PBEsol predicts that InSrRb2 [No. 123] has an average volume per atom of 53 Å³/atom.
PBEsol gives TaLaN2O [No. 46] a softest optical mode frequency at q = 0 (negative if unstable) of 27.22 cm^-1, an ε∞ (isotropic average) of 10.32 and a directionally averaged long-wavelength refractive index of 3.213.
HSE06 gives B2 CuPd (remark: doubtful: it includes the strain energy of another functional's geometry) a ΔHf of -0.2 eV atom⁻¹. When CuPd (Pm-3m) is measured, the formation enthalpy is -25.3 kJ/mol, or -0.131 eV/atom.
LDA predicts that AgTi2 [No. 139] (ε_[100] = +1%, uniaxial) has a near-Fermi-level density of states (DOS, window half-width ≈ 0.2 eV) of 0.761 states/eV per atom, an average Fermi velocity of 3.207 10⁵ m/s, a strain energy Es of 0.441 meV/atom and a σ_uniaxial (tensile > 0) of 0.983 GPa.
PBEsol predicts that Ti2CaSrF10 [No. 5] has a polycrystalline P-wave velocity of 5.813 km/s, a transverse acoustic velocity vT in polycrystalline form of 2.928 km/s and a θD^el of 391.8 K.
PBEsol predicts that TaNbCo2SiGe [I-4] has an average volume per atom of 15 Å³/atom.
M05 gives CsSrInI6 [P312] a calculated energy band gap of 3.6 eV.
r²SCAN predicts that AlGaHgS3Se [No. 1] has an average volume per atom of 24 Å³/atom.
PBEsol gives TiSi4TaC6 [P3m1] (-1.2% biaxial strain in the (10-10) plane) an average volume per atom of 11 Å³/atom.
HSE06 gives RbCsGeBr3Cl [No. 107] a volumetric mass density of 3.546 g/cm^3, an average nearest-neighbor distance of 2.942 Å, an a of 5.511 Å, a unit cell dimension c of 17.46 Å, an avg. NN distance (Br) of 2.798 Å and an avg. NN distance (Cl) of 2.603 Å.
MS-PBEl predicts that Ag2NaLiSe2 [No. 164] has a directional harmonic mean hole mass ⟨1/mh*⟩⁻¹ of 0.151 m₀.
MACE-MPA-0 (machine-learned potential) predicts that AuMgBa2 [No. 156] has a single-crystal elastic constant C44 of 6.19 GPa, a VRH Poisson's ratio of 0.275, a polycrystalline P-wave velocity of 2.107 km/s, a transverse acoustic velocity vT in polycrystalline form of 1.175 km/s and a θD^el of 110.3 K.
r2SCAN+SOC predicts that AgLa2C [No. 166] has an average volume per atom of 25 Å³/atom.
HSEsol gives MnMg4Se2Te3 [No. 44] (remark: not the ground state) a net magnetization of 0.5 Bohr magnetons per atom.
HSE06 predicts that ZnCd3Se3Te [No. 8] (ε_[100] = -1.5%, uniaxial) has a calculated min. direct gap of 1.379 eV, a strain energy Es of 1.032 meV/atom and a σ_uniaxial (tensile > 0) of -0.755 GPa.
r²SCAN gives Mg2BN2Cl [No. 15] an average volume per atom of 15 Å³/atom. When Mg2BN2Cl (Pbca) is measured, the volume is 14.26 Å³/atom (diffraction).
MS2 gives Na2K2SSe [No. 99] (remark: doubtful) a directional harmonic mean hole mass ⟨1/mh*⟩⁻¹ of 1.549 m₀.
r²SCAN gives Pd2Ta5 [No. 139] (remark: without LO-TO splitting) a maximum zone-center phonon frequency (no LO-TO splitting) of 188 cm^-1.
GFN1-xTB (tight binding) gives Si [Ia-3] (-2.4% biaxial strain in the (001) plane) a calculated energy band gap of 0.0 eV. Experiment gives unstrained Si (BC8, Ia-3) a band gap of 0.03 eV (direct).
PBEsol gives NiInF6 [No. 148] (ε_[0001] = -1.5%, uniaxial) a near-Fermi-level density of states (DOS, window half-width ≈ 0.2 eV) of 0.465 states/eV per atom, a spin polarization ratio near the Fermi energy of 99.99 % and a largest on-site spin moment of 0.795 μ_B.
PET-OMAD-S (machine-learned potential) predicts that CdCN2 [No. 12] has a shear modulus (VRH average) of 21.47 GPa, a Young's modulus (Voigt–Reuss–Hill average) of 59.77 GPa, a VRH Poisson's ratio of 0.392, a polycrystalline P-wave velocity of 4.998 km/s, a transverse acoustic velocity vT in polycrystalline form of 2.104 km/s and a θD^el of 300.9 K.
MACE-MPA-0 (machine-learned potential) predicts that Hg3Cd3S4Se2 [No. 156] has an average volume per atom of 28 Å³/atom.
PBEsol predicts that AgRuO3 [No. 47] (remark: without LO-TO splitting) has a maximum zone-center phonon frequency (no LO-TO splitting) of 813 cm^-1.
WC gives Sr2BaAs2 [No. 164] a ΔHf of -1.2 eV atom⁻¹.